| compound | space group | case | experiment | method | remark | result |
|---|---|---|---|---|---|---|
| MoRu4 | P-6m2 | - | - | DFT (PBEsol) | - | cell parameter a 2.710 angstrom; unit-cell edge length c 21.56 angstrom; mass per unit volume 12.11 g/cm^3; mean distance to the closest neighbouring atom 2.647 angstrom; shortest Ru nearest-neighbour distance 2.624 angstrom; longest Ru bond length in the first coordination shell 2.715 angstrom |
| NiCu2Al | Cmmm | - | - | DFT (PBE) | - | cell parameter a 5.084 angstrom; unit-cell parameter b 7.131 angstrom; unit-cell edge length c 2.716 angstrom; mass per unit volume 7.176 g/cm^3; mean distance to the closest neighbouring atom 2.542 angstrom; shortest Al nearest-neighbour distance 2.542 angstrom |
| ordered NiGe0.25Si0.75 | R3, #146 | ε_biax = +1.2% in the (0001) plane | - | r2SCAN meta-GGA | - | cell parameter a 6.437 angstrom; unit-cell edge length c 7.802 angstrom; mass per unit volume 6.969 g/cm^3; mean distance to the closest neighbouring atom 2.358 angstrom; shortest Ge nearest-neighbour distance 2.386 angstrom; longest Ge bond length in the first coordination shell 2.487 angstrom |
| Cu2ZnSnSe4 | I-42m | - | a = 5.681, c = 11.34 Å (stannite, 300 K), density = 5.67 g/cm³ (stannite, 298 K) | DFT (PBEsol) | - | cell parameter a 5.665 angstrom; unit-cell edge length c 11.33 angstrom; mass per unit volume 5.727 g/cm^3; mean distance to the closest neighbouring atom 2.422 angstrom; shortest Zn nearest-neighbour distance 2.459 angstrom; longest Zn bond length in the first coordination shell 2.459 angstrom |
| AlCuRu | Fmmm, #69 | +2.4% strain applied along the [001] axis | - | DFT (PBEsol) | - | cell parameter a 4.616 angstrom; unit-cell parameter b 7.569 angstrom; unit-cell edge length c 9.176 angstrom; mass per unit volume 7.939 g/cm^3; mean distance to the closest neighbouring atom 2.368 angstrom; shortest Ru nearest-neighbour distance 2.354 angstrom |
| Nb4V2C3N3 | P3m1 | +3% biaxial strain in the (11-20) plane | - | DFT (PBEsol) | - | cell parameter a 3.117 angstrom; unit-cell edge length c 15.35 angstrom; mass per unit volume 7.291 g/cm^3; mean distance to the closest neighbouring atom 2.123 angstrom; shortest C nearest-neighbour distance 2.013 angstrom; longest C bond length in the first coordination shell 2.300 angstrom |
| GeSi5C6 | P3m1, #156 | - | - | DFT (PBE) | - | cell parameter a 3.122 angstrom; unit-cell edge length c 15.32 angstrom; mass per unit volume 3.661 g/cm^3; mean distance to the closest neighbouring atom 1.903 angstrom; shortest C nearest-neighbour distance 1.883 angstrom; longest C bond length in the first coordination shell 2.004 angstrom |
| ScAl2N3 | P3m1, #156 | - | - | DFT (PBEsol) | - | cell parameter a 3.235 angstrom; unit-cell edge length c 15.42 angstrom; mass per unit volume 3.349 g/cm^3; mean distance to the closest neighbouring atom 1.921 angstrom; shortest N nearest-neighbour distance 1.884 angstrom; longest N bond length in the first coordination shell 2.143 angstrom |
| Pb3CdCs4Br12 | Im-3m, #229 | - | - | r2SCAN meta-GGA | - | cell parameter a 11.68 angstrom; mass per unit volume 4.637 g/cm^3; mean distance to the closest neighbouring atom 3.122 angstrom; shortest Cs nearest-neighbour distance 4.129 angstrom; longest Cs bond length in the first coordination shell 4.131 angstrom |
| FeCu2Ca3O6 | P4/mmm, #123 | ε_biax = +1.5% in the (001) plane | - | DFT (PBEsol) | - | cell parameter a 3.879 angstrom; unit-cell edge length c 9.458 angstrom; mass per unit volume 4.657 g/cm^3; mean distance to the closest neighbouring atom 2.070 angstrom; shortest Cu nearest-neighbour distance 1.940 angstrom; longest Cu bond length in the first coordination shell 1.940 angstrom |
| LuYSi2O7 | C2, #5 | - | - | DFT (PBEsol) | - | cell parameter a 6.798 angstrom; unit-cell parameter b 8.884 angstrom; unit-cell edge length c 4.732 angstrom; mass per unit volume 5.130 g/cm^3; mean distance to the closest neighbouring atom 1.740 angstrom; conventional unit cell angle β 101.9 deg |
| 6R-CaSi2 | - | - | a = 3.856, c = 30.652 Å (6R polytype, hexagonal setting, powder X-ray diffraction with LaB6 standard), density = 2.399 g/cm³ (X-ray) | DFT (PBEsol) | - | cell parameter a 3.853 angstrom; unit-cell edge length c 29.85 angstrom; mass per unit volume 2.499 g/cm^3; mean distance to the closest neighbouring atom 2.588 angstrom; shortest interatomic distance involving Ca 2.977 angstrom |
| ordered W0.5Mo0.5N | Pmma, #51 | - | - | r2SCAN meta-GGA | - | cell parameter a 5.735 angstrom; unit-cell parameter b 2.847 angstrom; unit-cell edge length c 4.931 angstrom; mass per unit volume 12.70 g/cm^3; mean distance to the closest neighbouring atom 2.172 angstrom; shortest Mo nearest-neighbour distance 2.190 angstrom |
| CuAgCl2 | R3m, #160 | at 1.5 GPa | - | DFT (PBE) | - | cell parameter a 3.850 angstrom; unit-cell edge length c 20.80 angstrom; mass per unit volume 4.520 g/cm^3; mean distance to the closest neighbouring atom 2.357 angstrom; shortest Ag nearest-neighbour distance 2.514 angstrom; longest Ag bond length in the first coordination shell 2.608 angstrom |
| Au3Pt4 | R3m, #160 | +3% strain applied along the [0001] axis | - | DFT-LDA | - | cell parameter a 2.760 angstrom; unit-cell edge length c 50.08 angstrom; mass per unit volume 20.67 g/cm^3; mean distance to the closest neighbouring atom 2.760 angstrom; shortest Pt nearest-neighbour distance 2.760 angstrom; longest Pt bond length in the first coordination shell 2.890 angstrom |
| GaAlPAs | Pmm2 | -0.5% biaxial strain in the (001) plane | - | DFT (PBEsol) | - | cell parameter a 3.917 angstrom; unit-cell parameter b 3.918 angstrom; unit-cell edge length c 16.73 angstrom; mass per unit volume 3.930 g/cm^3; mean distance to the closest neighbouring atom 2.395 angstrom; shortest P nearest-neighbour distance 2.375 angstrom |
| SnTaS2Se2 | P3m1, #156 | ε_biax = -1.6% in the (0001) plane | - | PBE+D3(BJ) | - | cell parameter a 3.519 angstrom; unit-cell edge length c 11.97 angstrom; mass per unit volume 6.749 g/cm^3; mean distance to the closest neighbouring atom 2.556 angstrom; shortest Sn nearest-neighbour distance 2.546 angstrom; longest Sn bond length in the first coordination shell 2.649 angstrom |
| CrMgK2F6 | I4/mmm, #139 | at 5 GPa | - | DFT (PBE) | - | cell parameter a 5.583 angstrom; unit-cell edge length c 8.547 angstrom; mass per unit volume 3.347 g/cm^3; mean distance to the closest neighbouring atom 2.131 angstrom |
| Ag2YTm | Fm-3m, #225 | ε_biax = +1.5% in the (111) plane | - | DFT (PBE) | - | cell parameter a 7.344 angstrom; mass per unit volume 7.946 g/cm^3; mean distance to the closest neighbouring atom 3.127 angstrom; shortest Y nearest-neighbour distance 3.126 angstrom; longest Y bond length in the first coordination shell 3.198 angstrom; lattice strain Δd/d_0 of the (111) planes -0.993 % |
| Pb8S3Se3Te2 | Pm, #6 | - | - | rev-vdW-DF2 | doubtful | cell parameter a 4.386 angstrom; average distance from the Pb site to its first coordination shell 3.015 angstrom |
| TaDyO4 | P2/c, #13 | - | a = 5.14 Å (on the paper's own axes) | DFT (PBEsol) | not the ground state | cell parameter a 5.112 angstrom; unit-cell parameter b 5.437 angstrom; unit-cell edge length c 5.287 angstrom; mass per unit volume 9.276 g/cm^3; mean distance to the closest neighbouring atom 1.976 angstrom; conventional unit cell angle β 96.84 deg |
| 2H-AlCuO2 | P63/mmc, #194 | - | a = 2.858, c = 11.293 Å (diffraction); AlCuO2 (delafossite, R-3m): density = 5.06 g/cm³ | DFT (PBEsol) | - | cell parameter a 2.849 angstrom; unit-cell edge length c 11.29 angstrom; mass per unit volume 5.128 g/cm^3; mean distance to the closest neighbouring atom 1.868 angstrom; shortest Cu nearest-neighbour distance 1.855 angstrom; longest Cu bond length in the first coordination shell 1.855 angstrom |
| ZrYCl2 | - | sheet | - | DFT (PBE) | - | cell parameter a 3.579 angstrom; mean distance to the closest neighbouring atom 2.706 angstrom; thickness between the outermost atoms 6.099 angstrom; shortest Cl nearest-neighbour distance 2.666 angstrom; longest Cl bond length in the first coordination shell 2.746 angstrom |
| PdNi3SiGe3 | Pm | - | - | DFT-LDA | - | cell parameter a 5.330 angstrom; unit-cell parameter b 3.413 angstrom; unit-cell edge length c 5.809 angstrom; mass per unit volume 8.306 g/cm^3; mean distance to the closest neighbouring atom 2.328 angstrom; conventional unit cell angle β 90.47 deg |
| ordered Sn0.5Ge0.5Se2 | Cmmm, #65 | - | - | DFT (PBE) | - | cell parameter a 8.993 angstrom; unit-cell parameter b 9.048 angstrom; unit-cell edge length c 3.926 angstrom; mass per unit volume 5.272 g/cm^3; mean distance to the closest neighbouring atom 2.628 angstrom |
| NbTaHf2C4 | C2/m, #12 | ε_biax = -1.5% in the (001) plane | - | DFT (PBE) | - | cell parameter a 10.55 angstrom; unit-cell parameter b 3.169 angstrom; unit-cell edge length c 5.619 angstrom; mass per unit volume 12.19 g/cm^3; mean distance to the closest neighbouring atom 2.238 angstrom; shortest Ta nearest-neighbour distance 2.222 angstrom |
| Ni2GeSi | Pmc21 | -1.2% uniaxial strain along [100] | - | DFT (PBEsol) | - | cell parameter a 3.379 angstrom; unit-cell parameter b 5.653 angstrom; unit-cell edge length c 5.211 angstrom; mass per unit volume 7.277 g/cm^3; mean distance to the closest neighbouring atom 2.290 angstrom; shortest Si nearest-neighbour distance 2.266 angstrom |
| Ba2ZrTiO6 | P4mm | started as P4mm | - | DFT (PBE) | - | cell parameter a 5.797 angstrom; unit-cell edge length c 4.235 angstrom; mass per unit volume 5.947 g/cm^3; mean distance to the closest neighbouring atom 2.154 angstrom; shortest interatomic distance involving Ti 1.806 angstrom |
| GaAlAs2 | P-4m2 | -1.5% biaxial strain in the (001) plane | - | DFT (PBEsol) | - | cell parameter a 3.955 angstrom; unit-cell edge length c 11.48 angstrom; mass per unit volume 4.560 g/cm^3; mean distance to the closest neighbouring atom 2.442 angstrom; shortest Al nearest-neighbour distance 2.445 angstrom; longest Al bond length in the first coordination shell 2.447 angstrom |
| C15 Zn2Hf | Fd-3m, #227 | - | a = 7.32 Å (experimental value quoted from Drašner and Blažina) | DFT (PBEsol) | - | cell parameter a 7.231 angstrom; mass per unit volume 10.87 g/cm^3; mean distance to the closest neighbouring atom 2.704 angstrom |
| YHfC4 | Pmmm | -0.5% biaxial strain in the (001) plane | - | DFT (PBEsol) | - | cell parameter a 2.720 angstrom; unit-cell parameter b 3.596 angstrom; unit-cell edge length c 6.129 angstrom; mass per unit volume 8.738 g/cm^3; mean distance to the closest neighbouring atom 1.885 angstrom; shortest Y nearest-neighbour distance 2.715 angstrom |
| MgCa3F8 | Cmmm, #65 | - | - | DFT (PBE) | - | cell parameter a 7.559 angstrom; unit-cell parameter b 10.79 angstrom; unit-cell edge length c 3.843 angstrom; mass per unit volume 3.140 g/cm^3; mean distance to the closest neighbouring atom 2.271 angstrom; shortest Mg nearest-neighbour distance 2.204 angstrom |